Q: What does PET-OMAD-S (machine-learned potential) give for In3GaSb4 (P-43m)?
A: The polycrystalline longitudinal sound velocity is 3.530 km/s, the speed of sound (shear waves, polycrystal) is 1.932 km/s and the elastic-constant Debye temperature T_D is 200.0 K.

Task: estimate the DFT-PBE result for zinc telluride (ZnTe) (F-43m).
Answer: polycrystalline longitudinal sound velocity 3.674 km/s, speed of sound (shear waves, polycrystal) 2.034 km/s and elastic-constant Debye temperature T_D 218.3 K
As measured, ZnTe (F-43m) has a longitudinal speed of sound of 3.8 km/s (298 K) and a Debye temperature of 220 K.

Task: estimate the PET-OMAD-S (machine-learned potential) result for rock salt yttrium nitride (Fm-3m).
Answer: polycrystalline longitudinal sound velocity 7.301 km/s, speed of sound (shear waves, polycrystal) 4.505 km/s and elastic-constant Debye temperature T_D 609.4 K

Q: What does Stillinger-Weber (force field) give for zinc blende cadmium telluride?
A: The polycrystalline longitudinal sound velocity is 2.894 km/s, the speed of sound (shear waves, polycrystal) is 1.627 km/s and the elastic-constant Debye temperature T_D is 165.7 K.
In the lab, it shows a longitudinal speed of sound of 3.35 km/s (zincblende), a transverse speed of sound of 1.7 km/s (zincblende, 300 K) and a Debye temperature of 164 K (from elastic constants).

Q: What does PET-OMAD-S (machine-learned potential) give for ZrCu2Zn (Fm-3m)?
A: The polycrystalline longitudinal sound velocity is 4.585 km/s, the speed of sound (shear waves, polycrystal) is 2.033 km/s and the elastic-constant Debye temperature T_D is 281.1 K.

Task: estimate the DFT-PBEsol result for wurtzite aluminum nitride (biaxial ε_∥ = +4.5%, (0001) plane).
Answer: polycrystalline longitudinal sound velocity 9.780 km/s, speed of sound (shear waves, polycrystal) 5.894 km/s and elastic-constant Debye temperature T_D 870.5 K
In the lab, unstrained AlN (P63mc) shows a transverse speed of sound of 6.396 km/s (single crystal, average of measured single-crystal elastic constants) and a Debye temperature of 988 K (300 K). In the lab, unstrained AlN (wurtzite, P63mc) shows a longitudinal speed of sound of 10127 m/s.

Task: estimate the DFT-PBEsol result for zinc blende mercury selenide (at 4 GPa).
Answer: polycrystalline longitudinal sound velocity 3.167 km/s, speed of sound (shear waves, polycrystal) 1.145 km/s and elastic-constant Debye temperature T_D 128.8 K
Experimentally, HgSe (zincblende, F-43m) at ambient pressure has a Debye temperature of 151 K (from elastic constants, low-temperature limit).

Q: What does PET-OMAD-S (machine-learned potential) give for rock-salt CaS (Fm-3m) (at 3 GPa)?
A: The polycrystalline longitudinal sound velocity is 6.792 km/s, the speed of sound (shear waves, polycrystal) is 3.988 km/s and the elastic-constant Debye temperature T_D is 474.7 K.

Q: What does PET-OMAD-S (machine-learned potential) give for zinc blende aluminum antimonide (at 6 GPa)?
A: The polycrystalline longitudinal sound velocity is 4.928 km/s, the speed of sound (shear waves, polycrystal) is 2.397 km/s and the elastic-constant Debye temperature T_D is 269.0 K.
Experimentally, AlSb (F-43m) at ambient pressure has a longitudinal speed of sound of 4.85 km/s (298 K), a transverse speed of sound of 2.84 km/s and a Debye temperature of 292 K.

Task: estimate the DFT-PBE result for Cd3PbF8 (Pm-3m).
Answer: polycrystalline longitudinal sound velocity 4.187 km/s, speed of sound (shear waves, polycrystal) 1.822 km/s and elastic-constant Debye temperature T_D 249.9 K

Task: estimate the DFT-PBEsol result for Zr3TiC4 (Pm-3m).
Answer: polycrystalline longitudinal sound velocity 8.566 km/s, speed of sound (shear waves, polycrystal) 5.178 km/s and elastic-constant Debye temperature T_D 741.9 K

Task: estimate the PET-OMAD-S (machine-learned potential) result for Ge5C3 (P-43m).
Answer: polycrystalline longitudinal sound velocity 6.563 km/s, speed of sound (shear waves, polycrystal) 3.896 km/s and elastic-constant Debye temperature T_D 529.0 K

Q: What does DFT-PBEsol give for rutile SnO2 (P42/mnm) (+2.25% biaxial strain in the (001) plane)?
A: The polycrystalline longitudinal sound velocity is 6.410 km/s, the speed of sound (shear waves, polycrystal) is 3.572 km/s and the elastic-constant Debye temperature T_D is 509.4 K.
In experiments on unstrained SnO2 (P42/mnm), the Debye temperature is 555 K (single crystal, from elastic constants, from ultrasonic elastic constants). In experiments on unstrained SnO2 (rutile, P42/mnm), the longitudinal speed of sound is 7.062 km/s (298 K, Hill average from single-crystal constants, ultrasonic pulse) and the transverse speed of sound is 3.818 km/s (298 K, Hill average from single-crystal constants, ultrasonic pulse).

Task: estimate the DFT-PBEsol result for rock-salt BaSe (Fm-3m) (+0.75% biaxial strain in the (001) plane).
Answer: polycrystalline longitudinal sound velocity 3.680 km/s, speed of sound (shear waves, polycrystal) 2.121 km/s and elastic-constant Debye temperature T_D 212.9 K

Q: What does PET-OMAD-S (machine-learned potential) give for rock salt strontium oxide (at 12 GPa)?
A: The polycrystalline longitudinal sound velocity is 6.105 km/s, the speed of sound (shear waves, polycrystal) is 3.286 km/s and the elastic-constant Debye temperature T_D is 441.6 K.
Measurements on SrO (rock salt, Fm-3m) at ambient pressure find a longitudinal speed of sound of 5.817 km/s (single crystal, 298 K, Hill average from single-crystal constants, ultrasonic pulse), a transverse speed of sound of 3.43 km/s (polycrystal) and a Debye temperature of 446 K (calorimetric, from very high temperature heat capacity).

Task: estimate the PET-OMAD-S (machine-learned potential) result for lime (CaO) (at 16 GPa).
Answer: polycrystalline longitudinal sound velocity 8.768 km/s, speed of sound (shear waves, polycrystal) 4.885 km/s and elastic-constant Debye temperature T_D 705.9 K
When CaO (Fm-3m) at ambient pressure is measured, the Debye temperature is 671 K (300 K, from elastic constants). When CaO (rock salt, Fm-3m) at ambient pressure is measured, the longitudinal speed of sound is 8.118 km/s (298 K, Hill average of single-crystal constants, ultrasonic pulse) and the transverse speed of sound is 4.739 km/s (273 K, Hill average of single-crystal constants, ultrasonic pulse).